Compound, Space group, System, Theory, Remark, Result, experiment
Fe2PdPtTe8, #12, +2% biaxial strain parallel to (001), r2SCAN, "doubtful: the cells may be in different spin or electronic states, so their differences needn't come from the stated change", electronic DOS in a window of about ±0.4 eV centered on the Fermi energy 0.562 states/eV per atom; near-EF spin polarization -9.82 %; largest on-site spin moment 2.449 Bohr magnetons; strain energy 0.414 meV per atom; average in-plane stress (σxx + σyy)/2 (tensile > 0) 0.880 GPa, -
InAl4As4Sb, #119, -, PET-OMat-S (machine-learned potential), -, volume per atom 25.9 Å3/atom, -
CuCdGe2As4, #82, +1.2% biaxial strain parallel to (001), WC, "doubtful: the average over energy may be far from the value at the Fermi level itself, and can even change the other way", electronic DOS in a window of about ±0.2 eV centered on the Fermi energy 0.472 states/eV per atom, -
cubic cadmium(II) selenide, #216, +0.8% biaxial strain parallel to (110), LDA, -, computed Eg 0.21 eV, "unstrained CdSe (zincblende, F-43m): band gap 1.7 eV (300 K)"
Ga2In2P3As, #119, -, PET-OMAD-S (machine-learned potential), -, ΔEf -0.25 eV atom⁻¹, -
rock-salt lanthanum mononitride, #225, at p = 6 GPa, MACE-MPA-0 (machine-learned potential), -, volume per atom 17.8 Å3/atom, LaN (Fm-3m) at ambient pressure: volume 18.50 Å³/atom (diffraction)
SiGe, #187, "(10-10)-plane biaxial strain: +1.5%, cell clamped out of plane", TASK, -, hole effective mass (harmonic mean over directions) 0.190 mₑ, -
AgSnBi2Te4, #10, -, PET-MAD-S 1.6 (machine-learned potential), -, lowest zone-centre optic mode frequency (negative when imaginary) 26.05 1/cm, -
Ca2UCdO6, #225, -, HSE06, doubtful, hole effective mass (harmonic mean over directions) 1.030 mₑ, -
MoWIr4Al2, #123, -, PBEsol, -, ΔEf -0.63 eV atom⁻¹, -
AgCu2GaS4, #31, -3% strain applied along the [001] axis, r2SCAN-L, -, electronic DOS in a window of about ±0.4 eV centered on the Fermi energy 0.710 states/eV per atom, -
Fe5Pt4Ni, #47, -, v2-sregTM, -, total magnetic moment per atom 1.65 μ_B/atom, -
Pb2SnMg2Se5, #107, -, PET-OMat-S (machine-learned potential), without LO-TO splitting, highest Γ-point phonon frequency 244 1/cm, -
Ti6Al2O, #164, -, r2SCAN, -, volume per atom 15.0 Å3/atom, -
Si2GeC3, #8, -1.6% biaxial strain parallel to (100), GFN1-xTB (tight binding), -, hole effective mass (harmonic mean over directions) 0.985 mₑ, -
Co6PtPd, P4/mmm, +3.6% uniaxial strain along [110], r2SCAN+rVV10, -, electronic DOS in a window of about ±0.2 eV centered on the Fermi energy 0.741 states/eV per atom; near-EF spin polarization -68.34 %; largest on-site spin moment 2.050 Bohr magnetons, -